DFT results

| Formula | Symmetry | Case | measured | Method | Remark | Result |
|---|---|---|---|---|---|---|
| WMo3Se7Te | P3m1 | Bi substituting for W, 1 in 4 | - | HSE06+D3(BJ) | doubtful: it includes the strain energy of another functional's geometry | ΔE$_{sub}$ 5.72 eV |
| Ba2Pd6GaAs | R-3m | neutral Ga interstitial, 30-atom cell, from the pure elements | - | GGA-PBEsol | - | formation enthalpy 0.20 eV |
| 1T-SnSe$_2$ | P$\bar{3}$m1 | Li$_{\mathrm{Sn}}$ defect, 1 in 9 | - | SCAN | doubtful: it includes the strain energy of another functional's geometry | ΔE$_{sub}$ 1.73 eV |
| Na2PdH6 | Fm-3m | - | - | r²SCAN | - | atomic volume 10.7 Å^3/atom |
| CaZn3Al | I4mm | - | - | HSE | - | N(E) within ~0.4 eV of E$_F$ 0.362 states/eV per atom |
| WMo3S2Te6 | Pmm2 | neutral S-on-Te antisite (site 1 of 3), 24-atom cell | - | r2SCAN+rVV10 | - | mean radial shift ⟨Δr⟩ of the defect's first neighbours (negative if inward) -0.071 Å; displacement d$_{max}$ of the most displaced host atom 0.105 Å |
| ZrTaSnTe$_6$ | P1 | - | - | rev-vdW-DF2 | - | N(E) within ~0.4 eV of E$_F$ 0.465 states/eV per atom |
| CsKZn2As2 | P-3m1 | neutral Zn vacancy, 24-atom cell | - | r²SCAN | - | calculated largest E$_g$ near the Fermi energy 0.508 eV; calculated energy separation between the highest filled and lowest empty states 0.000 eV |
| Cs2NiP2S6 | P21/c | - | - | PBEsol+DMFT | - | largest screened d-shell local moment in the paramagnetic phase 1.817 μ_B; largest instantaneous d-shell magnetic moment 1.878 μ_B |
| (11$\bar{2}$0)-oriented ZnAlAsSe surface | R3m | 4.0 Å film | - | HSE12s | doubtful: it includes the strain energy of another functional's geometry | surface energy 0.49 J/m2 |
| W3Si5C8 | Cm | Ga substituting for Si (site 5 of 5), 1 in 10 | - | r2SCAN+SOC | - | N(E) within ~0.4 eV of E$_F$ 0.183 states/eV per atom |
| CsTlTe | P3m1 | - | - | DFT-LDA | doubtful: it includes the strain energy of another functional's geometry | ΔH$_f$ -0.60 eV atom⁻¹ |
| LaCoPoO6 | P312 | (11-20) surface, 5.2 Å film | - | HSE | - | EA 5.14 eV |
| Nb7Ir6 | R-3m | (10-11) surface, 4.5 Å film | - | DFT-LDA | - | N(E) within ~0.2 eV of E$_F$ 1.456 states/eV per atom |
| (100)-oriented AcOBr surface | P4/nmm | 6.4 Å film | - | GGA-PBEsol | - | valence band maximum below the vacuum level 5.08 eV |
| bridgmanite (MgSiO$_3$) | Pnma | Cu$_{\mathrm{Mg}}$ defect, 1 in 8 | - | HSE | - | unit-cell parameter a 4.922 Å; b-axis length 6.874 Å; lattice parameter c 4.787 Å; avg. dopant–NN distance (8 neighbors) 2.255 Å; atomic volume change ΔΩ/Ω$_0$ 0.200 % |
| (110)-oriented Sr$_2$HgAsSb surface | Cmc2$_1$ | 8.8 Å film | - | HSEsol | - | calculated E$_{gap}$ 1.06 eV |
| PdNiF$_2$ | R$\bar{3}$m | - | - | HSE | - | calculated E$_{gap}$ 0.00 eV |
| Sc$_2$Co$_3$Al | R$\bar{3}$m | Co$_{\mathrm{Al}}^{×}$ defect, 24-atom cell | - | HSE | doubtful: the cells may be in different spin or electronic states, so their differences needn't come from the stated change | N(E) within ~0.4 eV of E$_F$ 0.451 states/eV per atom |
| Hf$_2$Pt$_9$Ga | P4/mmm | V$_{\mathrm{Pt}}^{×}$ defect (site 2 of 4), 24-atom cell, from the pure elements | - | GGA-PBEsol | - | formation enthalpy 2.25 eV |
| Y4BiTe2S | Imma | - | - | r²SCAN | - | average distance d$_{avg}$ from S to the 6 nearest atoms 3.039 Å |
| TaMo$_{15}$ | Pm$\bar{3}$m | Ta$_{\mathrm{Mo}}^{×}$ defect (site 1 of 4), 32-atom cell | - | r2SCAN+SOC | - | N(E) within ~0.4 eV of E$_F$ 0.518 states/eV per atom |
| LiW$_{15}$ | Cmmm | middle pair | - | r²SCAN | doubtful | binding energy E$_b$ of the defect pair (negative for attraction) 0.360 eV |
| Sr$_3$Ru$_4$Sn$_4$ | I$\bar{4}$2m | V$_{\mathrm{Ru}}^{×}$ defect, 33-atom cell | - | optB88-vdW | - | N(E) within ~0.4 eV of E$_F$ 0.670 states/eV per atom |
| Ba8LaYO10 | P4 | - | - | r²SCAN | - | N(E) within ~0.4 eV of E$_F$ 0.215 states/eV per atom; enthalpy of mixing ΔH$_{mix}$ from the I4 end members Ba$_4$LaO$_5$ and Ba$_4$YO$_5$ -0.461 meV atom⁻¹ |
| (001)-oriented BaCdO$_2$ surface | Pnma | 17.9 Å film | - | GGA-PBEsol | - | valence band maximum below the vacuum level 5.40 eV |
| (100)-oriented Ta$_4$CoSi surface | I422 | 6.1 Å film | - | HISS+SOC | - | workfunction 3.43 eV |
| tetragonal CrB | - | - | CrB (Cmcm): volume 8.50 Å³/atom (diffraction) | SevenNet-0 (machine-learned potential) | - | atomic volume 8.4 Å^3/atom |
| (010)-oriented Ba$_2$Au$_2$Sn surface | Immm | 9.6 Å film | - | r2SCAN+SOC | - | workfunction 3.30 eV |
| Rh2B | Pnnm | - | - | rev-vdW-DF2 | doubtful: it includes the strain energy of another functional's geometry | ΔH$_f$ -0.25 eV atom⁻¹ |
| CoPdNi$_2$ | I$\bar{4}$m2 | - | - | PET-OMat-S (machine-learned potential) | - | lowest optical phonon frequency at Γ (imaginary shown as negative) 156.1 cm-1 |
| TaVAl$_6$ | P4/mmm | - | - | GGA-PBEsol | - | N(E) within ~0.4 eV of E$_F$ 0.245 states/eV per atom |